ordered Mg0.5Zn0.5F2 (space group Cmmm) (-2% biaxial strain in the (001) plane, {001} in the parent tetragonal cell) was studied in PBEsol, where its calculated widest gap near the Fermi level equals 4.680 eV and its calculated gap between filled and empty levels equals 4.680 eV.

A neutral S vacancy (site 4 of 6) in Cd5ZnS6 (space group P3m1) (48-atom cell) was studied in revPBE+D3(BJ), where its calculated widest gap near the Fermi level equals 1.073 eV and its calculated gap between filled and empty levels equals 1.073 eV.

Within HSEsol, InScO3 (space group R3c) is found to have a calculated widest gap near the Fermi level of 4.337 eV and a calculated gap between filled and empty levels of 4.337 eV.

ordered Sc0.75In0.25N (space group C2/m) was studied in HSEsol, where its calculated widest gap near the Fermi level equals 1.819 eV and its calculated gap between filled and empty levels equals 1.819 eV.

Within PBEsol, neutral interstitial S in ordered PbS0.8Se0.2 (space group C2/m) (30-atom simulation cell) is found to have a calculated widest gap near the Fermi level of 0.345 eV and a calculated gap between filled and empty levels of 0.345 eV.

Within HSE06, HfGeO4 (space group I41/a) is found to have a calculated widest gap near the Fermi level of 5.939 eV and a calculated gap between filled and empty levels of 5.939 eV.

Within PBE, neutral antisite As on the In sublattice in AlIn2As3 (space group I-4m2) (30-atom simulation cell) is found to have a calculated widest gap near the Fermi level of 0.516 eV and a calculated gap between filled and empty levels of 0.516 eV.

Within PBE, a neutral vacancy on the S sublattice (site 3 of 3) in ordered ZnS0.6Se0.4 (space group Cm) (30-atom simulation cell) is found to have a calculated widest gap near the Fermi level of 1.389 eV and a calculated gap between filled and empty levels of 1.389 eV.

Within revPBE+D3(BJ), ordered Ge1.5Si1.5N4 (space group Pm) is found to have a calculated widest gap near the Fermi level of 3.220 eV and a calculated gap between filled and empty levels of 3.220 eV.

A Br dopant on a Se site (site 3 of 4) in a sheet of Sb3GaSe4Te2 (1 out of 8) was studied in PBEsol+D3(BJ), where its calculated widest gap near the Fermi level equals 0.249 eV and its calculated gap between filled and empty levels equals 0.000 eV.

Within PBE, ordered Ga0.8Al0.2P (space group R3m) is found to have a calculated widest gap near the Fermi level of 1.579 eV and a calculated gap between filled and empty levels of 1.579 eV.

In4Ga2P3As3 (space group Cm) was studied in PBE0@PBE, where its calculated widest gap near the Fermi level equals 1.646 eV and its calculated gap between filled and empty levels equals 1.646 eV.

A Cd dopant on a Ga site (next to 1 Ga and 3 Te) in a sheet of ordered GaTe0.5Se0.5 (dopant: Cd, 12.5%) was studied in r2SCAN, where its calculated widest gap near the Fermi level equals 1.286 eV and its calculated gap between filled and empty levels equals 0.000 eV.

Within HSE06, ordered Hg0.25Cd0.75S0.75Se0.25 (space group P3m1) is found to have a calculated widest gap near the Fermi level of 1.310 eV and a calculated gap between filled and empty levels of 1.310 eV.

A C dopant on a N site (site 1 of 5) in ordered Sc0.625Al0.375N (space group P-6m2) (dopant: C, 12.5%) was studied in r2SCAN, where its calculated widest gap near the Fermi level equals 0.669 eV and its calculated gap between filled and empty levels equals 0.197 eV.

Within B3LYP, layered hexagonal AlN is found to have a calculated widest gap near the Fermi level of 5.137 eV and a calculated gap between filled and empty levels of 5.137 eV. Experimentally, AlN (2H, P63mc) has a band gap of 6.2 eV (300 K).

A P dopant on a Te site in a sheet of ordered InTe0.5Se0.5 (dopant: P, 25%) was studied in HSEsol, where its calculated widest gap near the Fermi level equals 0.899 eV, its calculated gap between filled and empty levels equals 0.619 eV, its net spin moment of the cell equals 1 μB and its largest spin moment on one atom equals 0.250 μB.

Within PBE, a F dopant on an O site in a sheet of CaH2O2 (dopant: F, 12.5%) is found to have a calculated widest gap near the Fermi level of 3.805 eV and a calculated gap between filled and empty levels of 3.805 eV.

Zn2CdO3 (space group P63mc) was studied in HSE06@PBE, where its calculated widest gap near the Fermi level equals 1.657 eV and its calculated gap between filled and empty levels equals 1.657 eV.

Within r2SCAN+D3(BJ), Pb substituting for Na in Na2MgC2O6 (space group R-3) (1 in 8) is found to have a calculated widest gap near the Fermi level of 2.690 eV and a calculated gap between filled and empty levels of 1.060 eV.

A neutral Te-on-Se antisite in a sheet of Bi2Te2Se (under -1% of biaxial strain in its plane, 35-atom cell) was studied in HSE06, where its calculated widest gap near the Fermi level equals 1.498 eV and its calculated gap between filled and empty levels equals 1.498 eV.

A neutral interstitial Cu atom in NbScPb2O6 (space group Amm2) (30-atom simulation cell) was studied in r2SCAN+rVV10, where its calculated widest gap near the Fermi level equals 1.005 eV and its calculated gap between filled and empty levels equals 0.000 eV. When undoped NbScPb2O6 (alloy, Pm-3m) is measured, the band gap is 3.2 eV (optical absorption edge).

AlGa5N6 (space group P3m1) was studied in PBEsol, where its calculated widest gap near the Fermi level equals 2.023 eV and its calculated gap between filled and empty levels equals 2.023 eV.

An O dopant on a N site (site 1 of 8) in Ge5HfN8 (space group Pm) (1 out of 16) was studied in AM05, where its calculated widest gap near the Fermi level equals 1.089 eV and its calculated gap between filled and empty levels equals 0.000 eV.

Within HSE06@PBE, ordered InGa0.5Al0.5O3 (space group P-6m2) is found to have a calculated widest gap near the Fermi level of 3.517 eV and a calculated gap between filled and empty levels of 3.517 eV.

Within PBEsol+D3(BJ), AlGa3In2N6 (space group Cm) is found to have a calculated widest gap near the Fermi level of 1.136 eV and a calculated gap between filled and empty levels of 1.136 eV.

An In dopant on a Mn site in a sheet of NiMnCl4 (dopant: In, 16.7%) was studied in PBE, where its calculated widest gap near the Fermi level equals 0.854 eV and its calculated gap between filled and empty levels equals 0.000 eV.

Within HSE06, Al2InP2As (space group P3m1) is found to have a calculated widest gap near the Fermi level of 2.284 eV and a calculated gap between filled and empty levels of 2.284 eV.

Within PBEsol, neutral antisite Si on the Ge sublattice in ordered Ge0.25Si0.75 (space group Cmcm) (32-atom simulation cell) is found to have a calculated widest gap near the Fermi level of 0.393 eV and a calculated gap between filled and empty levels of 0.393 eV.

KB3H3 (space group Fm-3m) was studied in LDA, where its calculated widest gap near the Fermi level equals 4.834 eV and its calculated gap between filled and empty levels equals 4.834 eV.

A neutral Ge vacancy in a sheet of GeSb2Te4 (28-atom cell) was studied in LDA, where its calculated widest gap near the Fermi level equals 0.359 eV and its calculated gap between filled and empty levels equals 0.000 eV.

A Sb dopant on a Te site in ordered W0.5Mo0.5S1.5Te0.5 (space group P3m1) (1 out of 4) was studied in vdW-DF (remark: doubtful: the moment doesn't fit the electron count, so bands are partly filled on this k-mesh), where its calculated widest gap near the Fermi level equals 0.482 eV and its calculated gap between filled and empty levels equals 0.000 eV.